DFT results

DFT-r2SCAN gives ScAgNiGa in P-6m2, #187 a N(E) within ~0.2 eV of EF of 0.490 states/eV per atom and an energy difference ΔE with respect to the P63mc phase of 6.56 meV per atom.
DFT (LDA) gives ScMnPd6 in P4/mmm, #123 a calculated band gap of 0.00 eV.
PBEsol+D3(BJ) gives C34H16 in P21/c (-2.25% biaxial strain in the (001) plane) an average electron effective mass of 1.29 m₀.
HSE06+D3(BJ) predicts that Hf3ZrS8 in R-3m (on the lattice of Hf3VS8) has a calculated smallest valence-to-conduction band gap at the same k-point of 1.221 eV.
DFT-PBEsol gives triclinic Ag2Mo2O7 an atomic volume of 13.4 Å³/atom. Experiment gives it a volume of 13.37 Å³/atom (diffraction).
DFT-r2SCAN predicts that Cd4PbTe5 in R-3m, #166 has an atomic volume of 29.3 Å³/atom.
PET-OMat-S (machine-learned potential) gives FeCoSi in P3m1, #156 an elastic tensor component C44 of 66.37 GPa, a polycrystalline Poisson's ratio ν (Hill average) of 0.328, an aggregate compressional wave velocity VP of 6.475 km s⁻¹, a speed of sound (shear waves, polycrystal) of 3.279 km s⁻¹ and a Debye temperature from elastic wave velocities of 493.0 K.
GLLB-SC gives hexagonal LiO in P63/mmc an average electron effective mass of 0.96 m₀.
DFT-PBEsol predicts that Ta4CoRh in F-43m, #216 (remark: not the ground state; doubtful) has a polycrystalline Poisson's ratio ν (Hill average) of 0.325, an aggregate compressional wave velocity VP of 4.391 km s⁻¹, a speed of sound (shear waves, polycrystal) of 2.234 km s⁻¹ and a Debye temperature from elastic wave velocities of 291.2 K.
SevenNet-l3i5 (machine-learned potential) gives SrAl2As2 in R-3m, #166 an E_f of -0.64 eV atom⁻¹.
PET-OMAD-S (machine-learned potential) predicts that CuCd2ScTe4 in Aem2, #39 has an atomic volume of 31.8 Å³/atom.
r2SCAN+rVV10 predicts that PtMoSe4 in C2/m, #12 (remark: without LO-TO splitting) has a highest phonon wavenumber at q = 0 (without LO–TO splitting) of 242 1/cm.